Calculations on Zn4Se3S (P-43m) with DFT (r2SCAN) yield a shear modulus of 31 GPa and an E of 81 GPa.
Calculations on Zr2ZnIn3 (Cmmm) with DFT (r2SCAN) yield a shear modulus of 56 GPa and an E of 141 GPa.
With DFT (r2SCAN), we obtain for Mn2Fe3Al3 (Immm) a shear modulus of 45 GPa and an E of 119 GPa.
Calculations on H-phase Ti2AlN with DFT (r2SCAN) yield a shear modulus of 130 GPa and an E of 310 GPa. As measured, it has a shear modulus of 112 GPa (ultrasonic pulse echo) and a Young's modulus of 277 GPa (211 MAX phase).
Calculations on ScTiSb (P4/nmm) with DFT (r2SCAN) yield a shear modulus of 48 GPa and an E of 123 GPa.
With DFT (r2SCAN), we obtain for CuCdAlTe3 (Cm) a shear modulus of 21 GPa and an E of 56 GPa.
Calculations on SrNi4Sn2 (I4/mcm) with DFT (r2SCAN) yield a shear modulus of 39 GPa and an E of 105 GPa.
Calculations on TiFe6Ge6 (P6/mmm) with DFT (r2SCAN) yield a shear modulus of 89 GPa and an E of 222 GPa.
With r2SCAN+rVV10, we obtain for LaGaBi2 (P6/mmm) a shear modulus of 34 GPa and an E of 86 GPa.
With DFT (r2SCAN), we obtain for V3GaC (Cmcm) a shear modulus of 93 GPa and an E of 240 GPa.
Calculations on Ta4GaSi (P4/mcc) with DFT (r2SCAN) yield a shear modulus of 127 GPa and an E of 318 GPa.
Calculations on Zr2Ge2SbTe (P4mm) with r2SCAN+rVV10 yield a shear modulus of 65 GPa and an E of 161 GPa.